First-principles data

LuPO4 [I41/amd], on the lattice of LuSbO4 by N12 -> median optical excitation energy 9.966 eV
rhombohedral YNiAl4Sn2 [R-3m, rhombohedral] by PET-OMat-S (machine-learned potential) -> C44 39.79 GPa, ν_VRH 0.277, v_L (polycrystal) 5.045 km s⁻¹, shear sound speed (polycrystalline) 2.800 km s⁻¹, Debye temperature Θ_D from the average sound velocity 334.9 K
VMn2GaO6 [R3], +1.6% biaxial strain in the (0001) plane by r2SCAN meta-GGA -> net magnetic moment μ 1.00 μB/atom
tetragonal Sc2TeN [P4/mmm, tetragonal] by r²SCAN-L -> average volume per atom 19.0 Å³ per atom
trigonal Pt2AgCu2In [P3m1, trigonal] by SevenNet-0 (machine-learned potential) -> C11 146.6 GPa, C12 135.6 GPa, C13 79.24 GPa, C33 169.0 GPa, C44 -14.43 GPa
orthorhombic C6H9FO4 [P2_12_12_1, orthorhombic], at 4 GPa by rVV10 (remark: without LO-TO splitting) -> ω_max(Γ) 3252 cm^-1
rhombohedral BaGa2B2O7 [R32, rhombohedral] by HSE06 hybrid DFT -> average volume per atom 15.7 Å³ per atom; vs lab value: BaGa2B2O7 (Cmcm): volume = 12.36 Å³/atom (diffraction)
hexagonal UHg2 [P6/mmm, hexagonal] by PET-OMat-S (machine-learned potential) -> average volume per atom 23.4 Å³ per atom; vs lab value: volume = 23.00 Å³/atom (diffraction)
tetragonal W3MoO12 [I4mm, tetragonal], -2.4% uniaxial strain along [100] by DFT (PBEsol) (remark: doubtful) -> Im(ñ) at 589 nm 0.503
tetragonal NpGa6 [P4/mmm, tetragonal] by DFT (PBEsol) -> calculated density 5.447 g/cm^3, average nearest-neighbor distance 2.562 Å, lattice constant a 5.846 Å, length of lattice vector c 5.847 Å, mean Ga-site bond distance (CN = 5) 2.475 Å
orthorhombic Au2CuAlTe4 [Aem2, orthorhombic], at 1.5 GPa by LAK -> electronic DOS in a window of about ±0.4 eV centered on the Fermi energy 0.500 states/eV per atom
rhombohedral ZnSnO3 [R32, rhombohedral], on the lattice of ZnPbO3 by r²SCAN+rVV10 -> computed direct band gap 1.646 eV; vs lab value: unstrained ZnSnO3 (R-3): band gap = 3.7 eV (powder, optical absorption)
tetragonal CaCrO2 [P4/mmm, tetragonal] by DFT (PBEsol) (remark: not the ground state) -> net magnetic moment μ 0.65 μB/atom
tetragonal Hf3ScP2 [P-4m2, tetragonal], on the lattice of Hf3ScAs2 by r2SCAN meta-GGA -> electronic DOS in a window of about ±0.2 eV centered on the Fermi energy 0.673 states/eV per atom
Pb2SSe, two-dimensional (2D) nanosheet, -0.8% biaxial strain in its plane by r2SCAN meta-GGA (remark: doubtful) -> valence band maximum below the vacuum level 4.40 eV
orthorhombic Y4GeBiSe2 [Imma, orthorhombic], Imma order with 46% unlike pairs by GAM (remark: doubtful: it includes the strain energy of another functional's geometry) -> E_form -0.78 eV per atom
orthorhombic Li5NBr2 [Immm, orthorhombic] by DFT (PBEsol) -> average volume per atom 16.8 Å³ per atom
Rb2Pb2PAs [P3m1] by r2SCAN meta-GGA -> lowest zone-center optical phonon frequency (negative if imaginary) 29.47 cm^-1
monoclinic CuAgBiF8 [Cm, monoclinic], -1.5% uniaxial strain along [100] by r2SCAN meta-GGA -> net magnetic moment μ 0.09 μB/atom
LuScC3N6 [R3] by HSE06+BSE (remark: doubtful) -> median optical excitation energy 6.737 eV
tetragonal Ag3BiSe4 [I-42m, tetragonal] by DFT (PBEsol) -> computed E_gap 0.00 eV
orthorhombic Co2Ir3Al4 [Pmmm, orthorhombic], spins up-up-down by DFT (PBEsol) -> highest spin moment of any atom 1.774 μB, electronic DOS in a window of about ±0.4 eV centered on the Fermi energy 0.768 states/eV per atom, spin polarization around the Fermi energy -17.56 %
triclinic BaSbH [P1, triclinic], -3% biaxial strain in the (010) plane by DFT (PBEsol) -> longest Sb–neighbour distance in the first coordination sphere 2.902 Å, strain along the (010) plane normal 2.361 %
α-CsPbBr3, -4.5% uniaxial strain along [001] by PET-OMAD-S (machine-learned potential) -> elastic strain energy 15.21 meV atom⁻¹, longitudinal stress in uniaxial tension (+) or compression (−) -2.893 GPa